When trigonal WV3S2Se6 in P3m1 (lattice parameters set to WMo3S2Se6 values) is calculated with DFT-LDA, the theoretical energy band gap is 0.0 eV.
We ran hybrid DFT (HSE06) on cubic ZrNi4Sb in F-43m ((001) in-plane biaxial strain of +2.4%, no out-of-plane cell relaxation) and found that its theoretical energy band gap is 0.0 eV.
When Sn3GeTe4 in Pmmm is calculated with WC, the theoretical energy band gap is 0.0 eV.
We ran DFT-LDA on CH8N4O4S in P-1 (at 1 GPa) and found that its theoretical energy band gap is 5.3 eV.
When cubic ordered K0.75Na0.25NbO3 in Im-3m ((111) in-plane biaxial strain of -3.6%, no out-of-plane cell relaxation) is calculated with hybrid DFT (HSE06), the theoretical energy band gap is 3.0 eV.
When Ge2BiSe3 in C2/m is calculated with rev-vdW-DF2 (remark: doubtful: the gap is so narrow that the bands may be crossed or inverted), the theoretical energy band gap is 0.1 eV.
We ran hybrid DFT (HSE06) on ScTiHfN in P-3m1 and found that its theoretical energy band gap is 0.0 eV.
When tetragonal CaTiRhP2 in I-4m2 (lattice parameters set to CaMnRhP2 values) is calculated with TM, the theoretical energy band gap is 0.0 eV.
When C3HITe3 in P21/c (at 4 GPa) is calculated with HSE06+D3(BJ), the theoretical energy band gap is 1.0 eV.
We ran MGGAC on monoclinic MnAu6Ag2 in C2/m ((100) biaxial strain, ε = -2.4%) and found that its theoretical energy band gap is 0.0 eV.
When rhombohedral CuNbN2 in R-3m is calculated with DFT (PBEsol) (remark: doubtful: the gap is so narrow that the bands may be crossed or inverted), the theoretical energy band gap is 0.1 eV. In the lab, CuNbN2 (R-3m) shows an optical gap of 1.3 eV (optical absorption onset).
When β-O in R-3m is calculated with HSEsol, the theoretical energy band gap is 4.2 eV.
We ran HSE06@PBE on trigonal ordered W0.5Mo0.5Se0.75Te1.25 in P3m1 ((0001) biaxial strain, ε = -3%) and found that its theoretical energy band gap is 1.0 eV.
We ran optB88-vdW on Mn5Ni in Amm2 (+2% uniaxial strain along [010]) and found that its theoretical energy band gap is 0.0 eV.
We ran hybrid DFT (HSE06) on tetragonal Li2PbCrO4 in I-42m and found that its theoretical energy band gap is 1.9 eV.
We ran hybrid DFT (HSE06) on cubic LiIn7 in Fm-3m and found that its theoretical energy band gap is 0.0 eV.